Computed values

According to MEAM (force field), alpha-Ti (P63/mmc) has a V/N of 17.4 Å3/atom. In experiments on it, the volume is 17.66 Å³/atom (diffraction).

At the PET-OMat-S (machine-learned potential) level, Si3Ge5 (Amm2) shows a V/N of 22.4 Å3/atom.

At the DFT (PBE) level, TlBi2 (P6/mmm) shows a V/N of 32.7 Å3/atom.

At the SevenNet-l3i5 (machine-learned potential) level, F2KNa (R-3m, rhombohedral) shows a V/N of 16.2 Å3/atom.

At the DFT (PBEsol) level, hexagonal GePd2 (P-62m, hexagonal) shows a V/N of 14.7 Å3/atom.

According to SevenNet-0 (machine-learned potential), BaHfO6PbSn (I-4, tetragonal) has a V/N of 14.4 Å3/atom.

At the r²SCAN+D3(BJ) level, B1 strontium monotelluride shows a V/N of 37.0 Å3/atom.

At the DFT (PBEsol) level, CSi5 (Imm2, orthorhombic) shows a V/N of 16.3 Å3/atom.

According to DFT (PBE), GaK3P2 (C2/c, monoclinic) has a V/N of 37.8 Å3/atom.

At the SevenNet-l3i5 (machine-learned potential) level, CaNa5P3Sr (I-4m2, tetragonal) shows a V/N of 26.3 Å3/atom.

At the DFT (PBE) level, alpha-quartz germanium(IV) oxide (P3_121, trigonal) shows a V/N of 14.4 Å3/atom. When it is measured, the volume is 13.53 Å³/atom (diffraction).

At the DFT (PBEsol) level, SnPbCGe (R3m) shows a V/N of 22.1 Å3/atom.